crystal & space group & case & theory & remark & result & lab value \\
\hline
monoclinic AsSeBr & P21/m & - & r²SCAN+D3(BJ)-ATM & - & calculated smallest direct gap 1.312 eV & - \\
monoclinic ordered Sn0.5Ge0.5Se0.75Te0.25 & Pm & - & rVV10 & - & lowest optical phonon at the zone centre (negative if imaginary) 24.65 cm⁻¹ & - \\
CdSnS2 & R-3m & - & DFT-HSE06 & - & volume 22.4 Å³/atom & - \\
orthorhombic Li3IrO4 & Cmmm & - & vdW-DF2 & not the ground state & volume 9.8 Å³/atom & - \\
CoPt2Ni & P2/m & - & DFT-PBEsol & - & volume 13.1 Å³/atom & - \\
tetragonal Ca8AgAu3 & P422 & - & DFT-PBEsol & without LO-TO splitting & highest zone-center phonon 190 cm-1 & - \\
LuScHf2Ge8 & Cm & - & DFT-r2SCAN & - & formation energy -0.55 eV/atom & - \\
2H-SiC & P63mc & - & Tersoff (force field) & - & volume 9.8 Å³/atom & volume = 10.34 Å³/atom (diffraction) \\
rhombohedral ordered GaP0.4As0.6 & R3m & - & PBE0+SOC & - & calculated smallest direct gap 2.317 eV & GaP0.4As0.6 (alloy, F-43m): band gap = 1.91 eV (300 K) \\
CaYSb & P4/nmm & on the lattice of CaScSb & DFT-r2SCAN & - & density of states within about 0.2 eV of the Fermi level 0.673 states/eV per atom; Drude plasma energy (mean over directions) 1.578 eV; Drude plasma energy (in the basal plane) 1.664 eV; resistivity times mean free path, ρλ (mean over directions) 52.28 10⁻¹⁶ Ω m²; resistivity times mean free path, ρλ (in the basal plane) 45.43 10⁻¹⁶ Ω m² & - \\
rhombohedral La2CoGa & R3m & - & PET-OMat-S (machine-learned potential) & - & shear modulus (Hill average) 7.44 GPa; Young's modulus (Hill average) 20.37 GPa; elastic constant C11 66.29 GPa; elastic constant C12 57.96 GPa; elastic constant C13 18.95 GPa; elastic constant C33 14.80 GPa & - \\
cubic Pd3Ag & Pm-3m & - & DFT-PBEsol & - & resistivity at 300 K 5.2 μΩ cm & - \\
orthorhombic C3Si & Pmma & - & DFT (LDA) & - & formation energy 0.42 eV/atom & - \\
rhombohedral KTlBa2Br6 & R3 & on the lattice of KTlPb2Br6 & DFT-PBEsol & - & lowest optical phonon at the zone centre (negative if imaginary) 22.39 cm⁻¹ & - \\
monoclinic K2Na2SiO4 & C2/m & - & DFT-HSE06 & - & lowest optical phonon at the zone centre (negative if imaginary) -334.8 cm⁻¹ & - \\
AgH3N3C3O3Cl & R3m & - & AM05 & doubtful & electron effective mass 3.93 m_e & - \\
orthorhombic ScAuCu & Cmcm & on the lattice of ScNiCu & DFT-r2SCAN & - & mean distance to the nearest neighbour 2.543 Å; mean distance from the Au site to its 11 nearest neighbours 2.683 Å & - \\
hexagonal SrPdO3 & P63mc & - & DFT-PBEsol & - & hole mass (harmonic mean over directions) 2.344 m_e; shear modulus (Hill average) 18.79 GPa; Young's modulus (Hill average) 51.72 GPa; elastic constant C11 114.8 GPa; elastic constant C12 36.14 GPa & - \\
Cu3TaS2Te2 & Cmm2 & +3% uniaxial strain along [010] & HISS+SOC & - & calculated smallest direct gap 2.743 eV & - \\
cubic MgTiF6 & Fm-3m & - & DFT-PBEsol & - & lowest optical phonon at the zone centre (negative if imaginary) 13.99 cm⁻¹; mean electronic relative permittivity 2.231; long-wavelength refractive index (mean over directions) 1.494; birefringence (extraordinary less ordinary index) 0.000 & - \\
hexagonal CsIrS2 & P63/mmc & - & DFT (LDA) & - & volume 21.0 Å³/atom & - \\
monoclinic Y2NaAgS4 & Pm & - & TASK & doubtful & electron effective mass 0.85 m_e & - \\
SrPbCdO2Cl2 & Cm & - & DFT-PBEsol & - & formation energy -1.73 eV/atom & - \\
greenockite (CdS) & - & +1.5% biaxial strain in the (0001) plane & Stillinger-Weber (force field) & - & energy relative to the unstrained cell 4.711 meV/atom; mean in-plane stress, positive in tension 1.984 GPa & - \\